First-principles data

Within PBE0@PBE, the (010) surface of Si2N2O in Cmc21 (8.3 Å film) is found to have an ionisation energy of 7.9 eV.

A selenium substitutional on antimony in CuAu-ordered Ga$_{2}$SbAs in P-4m2, tetragonal (1-in-8 replacement) was studied in PBE, where its a-axis length equals 4.228 angstrom, its unit cell dimension c equals 5.995 angstrom, its avg. dopant–NN distance (4 neighbors) equals 2.624 angstrom and its change in average atomic volume equals -0.176 %.

rhombohedral In$_{2}$PSb in R3m, rhombohedral was studied in PBE, where its a-axis length equals 4.435 angstrom, its unit cell dimension c equals 21.84 angstrom, its ρ equals 5.118 g/cm^3, its avg. NN distance r$_{NN}$ equals 2.651 angstrom and its minimum interatomic distance equals 2.575 angstrom.

Within PBE, TaMoSe3Te in P3m1 (remark: doubtful: it includes the strain energy of another functional's geometry) is found to have a heat of formation of -0.6 eV per atom.

Within PBEsol, orthorhombic GaAl$_{4}$As$_{5}$ (100) in Imm2, orthorhombic (4.0 Å thick) is found to have a surface energy per unit area of 0.7 J m⁻².

Within r2SCAN, a nanosheet of monoclinic HfZrS$_{2}$Se$_{2}$ in Cm, monoclinic (1 monolayer) (remark: doubtful: it includes the strain energy of another functional's geometry) is found to have a heat of formation of -1.7 eV per atom.

Li4C2SO5 in C2 was studied in PBE, where its atomic volume equals 11 Å3/atom.

rhombohedral Al$_{2}$CS in R3m, rhombohedral was studied in LDA, where its average electron effective mass equals 0.31 m_0.

An aluminum substitutional on platinum in tetragonal FePtPd$_{2}$Ni$_{4}$ in P4mm, tetragonal (1-in-4 replacement) was studied in r2SCAN, where its a-axis length equals 3.723 angstrom, its unit cell dimension c equals 7.184 angstrom, its avg. dopant–NN distance (12 neighbors) equals 2.609 angstrom and its change in average atomic volume equals -0.747 %.

Within PBE+D3(BJ), InSbTe3 in R3m is found to have a heat of formation of -0.2 eV per atom.

Within PET-MAD-S 1.6 (machine-learned potential), a neutral molybdenum-site vacancy (site 1 of 2) in hexagonal TiMo$_{3}$S$_{8}$ in P-6m2, hexagonal (36-atom cell, chemical potentials of the pure elements) (remark: doubtful: it includes the strain energy of another functional's geometry) is found to have an E$_{f}$ of 6.4 eV.

A (001)-oriented film of Cu (copper) (thickness of about 11 Å, with substitution of the outermost Cu by Ir) was studied in optB86b-vdW, where its electronic DOS in a window of about ±0.2 eV centered on the Fermi energy equals 0.960 states/eV per atom.

Cd4S3O in P-43m was studied in PBEsol, where its atomic volume equals 22 Å3/atom.

orthorhombic Ga$_{2}$PAs in Pmn2$_{1}$, orthorhombic was studied in GFN1-xTB (tight binding), where its G$_{Hill}$ equals 32.82 GPa, its Young's modulus (Voigt–Reuss–Hill average) equals 83.74 GPa, its isotropic Poisson ratio (VRH) equals 0.276, its empirically predicted hardness H$_{V}$ equals 4.955 GPa, its speed of sound (longitudinal, polycrystalline) equals 4.914 km s⁻¹ and its polycrystalline shear wave velocity equals 2.734 km s⁻¹.

tetragonal Ca$_{2}$CrMoO$_{8}$ in I-4m2, tetragonal was studied in PBEsol+U (remark: doubtful: it includes the strain energy of another functional's geometry), where its ΔE$_{mix}$ vs. I41/amd CaCrO$_{4}$ and I41/amd CaMoO$_{4}$ equals 0.143 meV atom⁻¹.

Within r²SCAN+rVV10, cubic rubidium selenide (111) (18.4 Å thick) is found to have an E$_{vac}$ − E$_{CBM}$ of 1.1 eV.

Within PBE, orthorhombic MgCu$_{2}$SiSe$_{4}$ in Pmn2$_{1}$, orthorhombic is found to have an atomic volume of 23 Å3/atom. In experiments on MgCu2SiSe4 (Pmn21), the volume is 21.98 Å³/atom (293 K, diffraction).

Mo substituting for V in Na3VO4 in I-42m (under +2.4% of biaxial strain in the (001) plane, 1 in 4) was studied in r2SCAN, where its calculated width of the largest electronic gap close to E$_{F}$ equals 3.386 eV and its calculated E$_{LUMO}$ − E$_{HOMO}$ equals 0.733 eV.

orthorhombic GaAl$_{2}$ (001) in Immm, orthorhombic (4.3 Å thick) was studied in PET-OMAD-S (machine-learned potential), where its surface energy per unit area equals 1.0 J m⁻².

rhombohedral Li$_{2}$SbNbO$_{6}$ (11-20) in R-3, rhombohedral (10.4 Å thick) was studied in rSCAN, where its E$_{vac}$ − E$_{CBM}$ equals 5.1 eV.

Within PBE+D3(BJ), Sn2PtS4Se2 in C2/m is found to have a calculated direct band gap of 0.884 eV.

Within PBEsol, rhombohedral CdSnPAs (11-20) in R3m, rhombohedral (4.2 Å thick) is found to have an E$_{vac}$ − E$_{CBM}$ of 4.2 eV.

Within PET-MAD-S 1.6 (machine-learned potential), orthorhombic Nb$_{2}$VC$_{3}$ in Immm, orthorhombic is found to have a heat of formation of -0.6 eV per atom.

Within PBE0@PBE, the (11-20) surface of GaAl2Sb3 in P3m1 (4.4 Å film) is found to have an ionisation energy of 5.7 eV.